{"formula": "PbIr₇", "sg": "Fm3̄m, #225", "xc": "PET-OMAD-S (machine-learned potential)", "bulk elastic modulus [GPa]": 346}
{"formula": "Pb₂ZnCa₄", "sg": "R3̄m, #166", "case": "using the Ca₄HgPb₂ cell parameters", "xc": "PET-MAD-S 1.6 (machine-learned potential)", "bulk elastic modulus [GPa]": 28}
{"formula": "MoTiSr₂O₆", "sg": "Fm3̄m, #225", "xc": "PBEsol", "bulk elastic modulus [GPa]": 192}
{"formula": "AlMoNb₂", "sg": "Pm3̄m, #221", "xc": "PET-MAD-S 1.6 (machine-learned potential)", "bulk elastic modulus [GPa]": 158}
{"formula": "AlCd₃Pt₄", "sg": "I4/mmm, #139", "xc": "HSEsol", "bulk elastic modulus [GPa]": 181}
{"formula": "SnIrS₄", "sg": "P2/m, #10", "xc": "rVV10", "bulk elastic modulus [GPa]": 58}
{"formula": "Hf4C3O", "sg": "Cmmm", "xc": "PBEsol", "bulk elastic modulus [GPa]": 250}
{"formula": "Rb2PbSe2O8", "sg": "R-3m", "xc": "HSE06", "bulk elastic modulus [GPa]": 36}
{"formula": "Be₄CsSb₃", "sg": "P4/mmm, #123", "case": "using the CsBe₄As₃ cell parameters", "xc": "PBEsol", "bulk elastic modulus [GPa]": 91}
{"formula": "NbRu5CuAl5", "sg": "I-4m2", "xc": "PBEsol", "bulk elastic modulus [GPa]": 211}
{"formula": "CaLaAgSSe2", "sg": "Cmcm", "xc": "PET-MAD-S 1.6 (machine-learned potential)", "bulk elastic modulus [GPa]": 50}
{"formula": "MoNbS4", "sg": "Pmmn", "xc": "r2SCAN+D3(BJ)", "bulk elastic modulus [GPa]": 57}
{"formula": "Ga₃Ti₅", "sg": "Cmmm, #65", "xc": "r2SCAN", "bulk elastic modulus [GPa]": 125}
{"formula": "Cd₂Co₂Ir₂ZrHf", "sg": "P4̄m2, #115", "xc": "PBEsol", "bulk elastic modulus [GPa]": 191}
{"formula": "ScMg3AlO6", "sg": "R3m", "xc": "rigid-ion Morse (force field)", "bulk elastic modulus [GPa]": 159}
{"formula": "hP12-tungsten diboride", "sg": "P6₃/mmc, #194", "xc": "PET-OMAD-S (machine-learned potential)", "bulk elastic modulus [GPa]": 308, "experimental value": "bulk modulus = 349 GPa (powder, ultrasonic)"}
{"formula": "ordered MoS₀.₅Se₁.₅", "sg": "P3m1, #156", "xc": "r2SCAN+D3(BJ)", "bulk elastic modulus [GPa]": 54}
{"formula": "NaCl-type indium monoarsenide", "xc": "r2SCAN", "bulk elastic modulus [GPa]": 72, "experimental value": "bulk modulus = 40.6 GPa (6-coordinate, high-pressure phase)"}
{"formula": "Mn₂ZrP₂", "sg": "I4/mmm, #139", "xc": "SevenNet-l3i5 (machine-learned potential)", "remark": "doubtful: it relaxed to a cell whose proportions differ from the given one's by over 8%", "bulk elastic modulus [GPa]": 196}
{"formula": "hemusite (MoSnCu₆S₈)", "xc": "MACE-MPA-0 (machine-learned potential)", "bulk elastic modulus [GPa]": 55}
{"formula": "antiperovskite SnSr₃O", "xc": "LDA", "bulk elastic modulus [GPa]": 56}
{"formula": "ZnAg₂Ba₂O₂S₂", "sg": "I4/mmm, #139", "xc": "SevenNet-0+D3(BJ) (machine-learned potential)", "bulk elastic modulus [GPa]": 67}
{"formula": "AuLa₃N₃", "sg": "P4/mmm, #123", "xc": "PBEsol", "bulk elastic modulus [GPa]": 130}
{"formula": "RbCd₄P₂Bi", "sg": "R3̄m, #166", "xc": "PET-OMat-S (machine-learned potential)", "bulk elastic modulus [GPa]": 30}
{"formula": "TlLa₂NaSe₄", "sg": "P2/m, #10", "xc": "PET-OMat-S (machine-learned potential)", "bulk elastic modulus [GPa]": 33}
{"formula": "InAg₇", "sg": "Fm3̄m, #225", "xc": "r2SCAN", "bulk elastic modulus [GPa]": 99}
{"formula": "BaMgF4", "sg": "Cmcm", "xc": "PBEsol", "bulk elastic modulus [GPa]": 55, "experimental value": "BaMgF4 (orthorhombic, Cmc21): bulk modulus = 60.65 GPa (293 K, adiabatic, Hill average of measured single-crystal constants, ultrasonic pulse)"}
{"formula": "SrCa3Rh2Ag2N2", "sg": "Fmmm", "xc": "HSE12s", "bulk elastic modulus [GPa]": 75}
{"formula": "LiSr₂O₂I", "sg": "R3̄m, #166", "xc": "SevenNet-l3i5 (machine-learned potential)", "bulk elastic modulus [GPa]": 43}
{"formula": "CuTi2Sb3", "sg": "P-4m2", "case": "on the lattice of CuTa2Sb3", "xc": "PBEsol", "bulk elastic modulus [GPa]": 103}
{"formula": "epsilon-InAu₃", "xc": "PBEsol", "bulk elastic modulus [GPa]": 141}
{"formula": "Zr₄N₄BrClI₂", "sg": "Aem2, #39", "xc": "PET-OMat-S+D3(BJ) (machine-learned potential)", "bulk elastic modulus [GPa]": 36}